Computed values

1. Ag7Cd in Cmmm: GGA-PBEsol a 5.746 Å, cell parameter along the b axis 8.199 Å, lattice constant c 5.766 Å, density 10.61 g/cm3, average nearest-neighbor distance 2.865 Å, minimum first-shell distance around Ag 2.858 Å
2. monoclinic Ni3Au4 in Cm, spins ferromagnetic: GGA-PBEsol magnetic moment per atom 0.15 Bohr magnetons per atom
3. trigonal Ta6CN2 in P-31m, P-31m order with 67% unlike pairs: GGA-PBE average volume per atom 13.6 Å^3/atom
4. monoclinic WP2, +3% uniaxial strain along [001]: GGA-PBEsol mean density of states in a window of roughly ±0.2 eV centred on EF 0.231 states/eV per atom, strain energy per atom 12.18 meV atom⁻¹, stress along the uniaxial loading direction (positive for tension) 9.168 GPa
5. tetragonal Mg5Se4Te in I-4m2: LDA C13 43.81 GPa, C33 60.89 GPa, C44 21.91 GPa, Poisson's ratio (Hill) 0.356, longitudinal wave speed cL in a polycrystal 4.552 km s⁻¹, transverse sound velocity vt of the polycrystalline aggregate 2.154 km s⁻¹
6. tetragonal Pb3HfTi2O9 in P4/mmm: r²SCAN me* 0.76 m_e
7. tetragonal RbNaCuBr4 in I-4m2: PET-OMat-S (machine-learned potential) average volume per atom 38.2 Å^3/atom
8. orthorhombic HfSiO4 in Pmn21: GGA-PBE (remark: doubtful: it includes the strain energy of another functional's geometry) heat of formation -2.93 eV atom⁻¹; vs observed: HfSiO4 (hafnon (zircon structure), I41/amd): formation enthalpy = -2050.6 kJ/mol (298 K, drop solution calorimetry)
9. orthorhombic InB3N4 in Pmm2: rev-vdW-DF2 average volume per atom 11.4 Å^3/atom
10. body-centered cubic Mo: r²SCAN mean density of states in a window of roughly ±0.2 eV centred on EF 0.538 states/eV per atom, average vF 8.576 10⁵ m/s
11. tetragonal TlGaTe2 in P4/mmm: r²SCAN mean density of states in a window of roughly ±0.2 eV centred on EF 0.562 states/eV per atom, average vF 5.082 10⁵ m/s
12. rhombohedral Co4GeSi3 in R3, at 4.5 GPa: PET-OMAD-S (machine-learned potential) average volume per atom 10.7 Å^3/atom
13. rhombohedral MoS2, +2.25% biaxial strain in the (0001) plane: GFN1-xTB (tight binding) (remark: doubtful: it relaxed to a cell whose proportions differ from the given one's by over 8%) average volume per atom 18.5 Å^3/atom; vs observed: unstrained MoS2 (R3m): volume = 17.73 Å³/atom (diffraction)
14. cubic Si3Ge5 in P-43m: optB88-vdW average volume per atom 22.7 Å^3/atom
15. ZrTe2 in P-3m1, on the lattice of PtTe2: LDA+SOC computed electronic band gap 0.00 eV
16. alpha-Co in P63/mmc, +2.4% biaxial strain in the (0001) plane: EAM (force field) (remark: without LO-TO splitting) highest-frequency Γ mode without LO–TO splitting 363 cm^-1